DFT results

compound; symmetry; case; measured; method; remark; result
ordered Cd₀.₂₅Zn₀.₅Hg₀.₂₅Se₀.₇₅Te₀.₂₅; Cc, no. 9; -; -; Stillinger-Weber (force field); -; bulk modulus B_0 60 GPa
lanthanum ruthenium silicide La₃Ru₂Si₃; C2/m, no. 12; -; -; GGA-PBEsol; -; formation energy from the elements -0.59 eV/atom
SeO₂; P2₁2₁2₁, no. 19; shear strain of +2.4% between the [100] and [001] directions; -; rev-vdW-DF2; -; calculated minimum direct band gap 3.259 eV
ordered LiTaSe₁.₅S₀.₅; P3m1, no. 156; -; -; GGA-PBEsol; -; CBM effective mass 0.44 m0
MgSc₄Ir₂ intermetallic; R3̄m, no. 166; -; -; r2SCAN meta-GGA; -; bulk modulus B_0 107 GPa
BaSrScFeO₆; F4̄3m, no. 216; -; -; AM05; "not the ground state; doubtful: the gap is so narrow that the bands may be crossed or inverted"; calculated bandgap energy 0.07 eV
FeCoMn; Pnma; -; -; r2SCAN meta-GGA; -; Debye temperature from elastic constants 678.4 K
RbKNaP; P63mc; -; -; HSEsol; -; calculated bandgap energy 0.85 eV
ordered Zr₀.₂₅Ti₀.₇₅O₂; Pm, no. 6; +2.4% [010] uniaxial strain, lateral dimensions fixed; -; rigid-ion Morse (force field); -; "total energy per atom referenced to zero strain 7.234 meV atom⁻¹; uniaxial stress (+ tensile, − compressive) 7.832 GPa"
C₆Cl₄S₄; P2₁/c, no. 14; +2.4% [001] uniaxial strain, lateral dimensions fixed; -; r2SCAN+D3(BJ); -; calculated bandgap energy 1.23 eV
beryllium zinc sulfide Be₂Zn₃S₅; R3m, no. 160; in the Be₂Zn₃Se₅ lattice; -; r2SCAN meta-GGA; -; CBM effective mass 0.24 m0
ordered In₀.₂₅Ga₀.₇₅S; R3m, no. 160; external pressure of 4 GPa; -; r2SCAN+D3(BJ); -; "lattice constant a 3.581 Å; lattice constant c 44.89 Å; mass per unit volume 4.518 g/cc; average distance from each atom to its closest neighbor 2.351 Å; minimum first-shell distance around Ga 2.314 Å; maximum first-shell Ga–neighbour separation r_max 2.572 Å"
Sc₂V₃Fe intermetallic; P6₃/mmc, no. 194; -; -; GGA-PBEsol; -; "mass per unit volume 5.421 g/cc; average distance from each atom to its closest neighbor 2.599 Å; lattice constant a 5.185 Å; lattice constant c 7.857 Å; average distance from the V site to its 6 nearest neighbors 2.550 Å"
ordered HfTa₃Si₀.₅Ge₁.₅; C2, no. 5; -; -; r2SCAN meta-GGA; doubtful: two programs disagree under PBEsol; absorption index k at 589 nm 2.721
platinum cadmium silicide Pt₅CdSi; P4/mmm, no. 123; -; -; SG4; -; lowest q = 0 optical phonon frequency ν_opt (minus sign if imaginary) 62.47 cm^-1
Co₄Au intermetallic; I4/m, no. 87; without spin polarization; -; HISS; -; calculated bandgap energy 0.00 eV
In2SbAs; P-4m2; -; -; r2SCAN meta-GGA; -; V/N 31.8 A^3/atom
thallium lead iodide TlPbI₃; Pnma, no. 62; -; TlPbI3 (Cmcm): band gap = 2.17 eV (single crystal, UV-vis-IR absorption spectroscopy); HSE06 hybrid DFT; -; calculated minimum direct band gap 3.210 eV
KAgO2; Pmmm; -3% biaxial strain in the (001) plane, other dimensions held; -; TASK; -; harmonic mean of the directional hole effective masses 1.775 m0
CaTiF6; Fm-3m; on the lattice of CaWF6; -; WC; -; calculated minimum direct band gap 4.572 eV
tantalum niobium molybdenum sulfide TaNb₂MoS₈; P6̄m2, no. 187; -; -; MS-B86bl; -; average DOS within approximately ±0.4 eV of the Fermi level 0.511 states/eV per atom
Sc₃AsS₃; P2₁/m, no. 11; -; -; r2SCAN meta-GGA; -; V/N 20.5 A^3/atom
barium niobium oxide BaNb₃O₈; P2₁/m, no. 11; -; -; SevenNet-0 (machine-learned potential); without LO-TO splitting; maximum zone-center phonon frequency (no LO-TO splitting) 794 cm^-1
Na4SrAs2; R-3m; -; -; GGA-PBEsol; -; harmonic mean of the directional hole effective masses 0.553 m0
ScVNO; P4/mmm; -; -; TPSS; doubtful: it includes the strain energy of another functional's geometry; formation energy from the elements -2.02 eV/atom
Ta3Ru4Ti; I4/mmm; -; -; r2SCAN meta-GGA; -; "mass per unit volume 13.42 g/cc; average distance from each atom to its closest neighbor 2.692 Å; lattice constant a 4.325 Å; lattice constant c 13.17 Å; mean radius of the first coordination shell around the tantalum site 2.869 Å"
ScTlSe₂O₈; P3̄m1, no. 164; -; -; GGA-PBEsol; -; formation energy from the elements -1.37 eV/atom
ytterbium lead carbide Yb₃PbC; Pm3̄m, no. 221; -; -; r2SCAN meta-GGA; -; formation energy from the elements -0.35 eV/atom
Hf3VCo4; P4/mmm; -1% biaxial strain in the (001) plane; -; r2SCAN meta-GGA; -; "average DOS within approximately ±0.2 eV of the Fermi level 0.424 states/eV per atom; spin polarization ratio near the Fermi energy 66.03 %; largest on-site spin moment 1.441 μB"
Co₃Cu intermetallic; Pmmn, no. 59; -; -; MACE-MPA-0 (machine-learned potential); -; Debye temperature from elastic constants 423.9 K
C₆F₄I₂; P2₁/c, no. 14; external pressure of 1 GPa; -; r2SCAN+D3(BJ); -; calculated bandgap energy 3.24 eV
scandium iron oxide Sc₃FeO₆; Cmc2₁, no. 36; in the ferromagnetic phase; -; LAK; -; largest on-site spin moment 3.973 μB